Computed values

crystal; symmetry; lab value; theory; cell volume per atom [Å3/atom]
double perovskite Cs2NaYI6; #225; -; r2SCAN; 46
BaPbF6; #12; BaPbF6 (R-3m): volume 15.08 Å³/atom (diffraction); r2SCAN+rVV10; 15